DFT results

crystal & space group & case & theory & result & measured \\
\hline
Ge$_{3}$As$_{4}$ & P$\bar{4}$3m, no. 215 & - & r2SCAN & computed smallest direct gap 0.48 eV & - \\
ScAlO3 & R3m & - & r2SCAN & bulk modulus B 212 GPa & ScAlO3 (GdFeO3-type perovskite, Pnma): bulk modulus 218 GPa (isothermal, from high-pressure compression) \\
ordered CoFe$_{2}$Te$_{0.5}$Se$_{2.5}$ & Pmm2, no. 25 & - & r2SCAN & cell volume per atom 22.8 Å³ per atom & - \\
YBi$_{2}$O$_{4}$Cl & P4/mmm, no. 123 & - & DD-r²SCANH with spin-orbit coupling & computed band gap 2.80 eV & band gap 2.5 eV (powder, diffuse reflectance) \\
La$_{17}$Sc$_{15}$O$_{48}$ & P$\bar{1}$, no. 2 & - & r2SCAN & bulk modulus B 163 GPa & - \\
Sr7Ca4W2Re2O24 & I41/a & (001) surface & r2SCAN & ionization potential (IP) 3.99 eV & - \\
CaTh4P5 & I4/m & - & r2SCAN & photon-energy span of the optically clear window above the lowest-lying plasmon mode 0.26 eV; bandwidth of hyperbolic dispersion 0.00 eV; C* 7; CIELAB lightness 60; CIELAB a* -5; b* color value (+ yellow, − blue) -5 & - \\
Rb$_{2}$Ba$_{2}$FeNb$_{3}$O$_{12}$ & R3m, no. 160 & - & r²SCAN+U & net magnetization 0.00 Bohr magnetons per atom & - \\
BeSnTe$_{2}$ & I$\bar{4}$2d, no. 122 & - & HSE06+D3 & formation energy per atom -0.15 eV atom⁻¹ & - \\
BaNi$_{2}$P$_{4}$(121) surface & Immm, no. 71 & non-spin-polarized & r2SCAN & workfunction 3.87 eV & - \\
rock-salt ScAs & Fm-3m & - & r²SCAN, with independent particles & thin-film extinction coefficient (k) at λ = 365 nm 2.17; film RI at 365 nm 2.92 & - \\
Li$_{2}$InGeO$_{3}$N & Pmn2$_{1}$, no. 31 & - & HSE06 & net magnetization 0.00 Bohr magnetons per atom & - \\